DFT results

## zinc-blende GaP (F-43m)
PBE+D3(BJ) results
GH: 50.27 GPa
Young's modulus E in the Hill approximation: 126.2 GPa
c11: 132.2 GPa
c12: 62.96 GPa
c44: 64.53 GPa
lab value: shear modulus 55.3 GPa (isotropic average of measured elastic constants), Young's modulus 140 GPa, C11 140.5 GPa (cubic), C12 63 GPa (293 K), C44 70.33 GPa (single crystal, 300 K)

## ordered Cd0.25Zn0.75O (Cm)
r²SCAN results
calculated lowest direct band-gap energy E_dir: 0.751 eV
lab value: Cd0.25Zn0.75O (alloy, P63mc): band gap 2.46 eV (film, near-band-edge luminescence)

## RhFe3N (Pm-3m)
LDA results
density of states within about 0.2 eV of the Fermi energy: 1.258 states/eV per atom
spin polarization ratio near the Fermi energy: -6.75 %
highest spin magnetic moment among all atomic sites: 1.837 μB

## ordered Zr0.5Ti0.5Cl4 (P2)
PBE0 results
calculated bandgap energy: 4.46 eV

## PtWS2Se2 (C2/m)
rVV10 results
V/N: 21.3 Å³/atom

## HfTaSe4, sheet, +1% biaxial strain in its plane
GGA-PBE results
density of states within about 0.2 eV of the Fermi energy: 0.378 states/eV per atom
energy relative to the unstrained structure: 1.748 meV atom⁻¹
mean in-plane stress (σxx + σyy)/2 (negative in compression): 0.871 N/m

## ordered Ge0.25Si0.75O2 (P3)
RPBE results
heat of formation: -2.26 eV atom⁻¹

## AlZr2Hf (Fm-3m)
GGA-PBE results
heat of formation: -0.10 eV atom⁻¹

## Li6NBr3 (I4/m), input structure in space group I4/m
HSE06@PBE results
calculated bandgap energy: 3.36 eV

## ordered Cd0.75Hg0.25Se0.5Te0.5 (Pmm2)
LDA results
distance from tellurium to the furthest atom in its first coordination sphere: 2.771 Å

## CdNaSb (Pnma), +2.4% (100) biaxial strain, out-of-plane dimension fixed
r²SCAN results
mean nearest-neighbor separation: 3.054 Å
minimum first-shell distance around Cd: 2.950 Å
distance from cadmium to the furthest atom in its first coordination sphere: 2.984 Å

## CrNb4N5 (R-3m)
LDA results
D_calc: 8.296 g/cm³
mean nearest-neighbor separation: 2.133 Å
a: 3.054 Å
cell parameter along the c axis: 36.71 Å
⟨dNN⟩ (Cr site, 6-fold coordination): 2.048 Å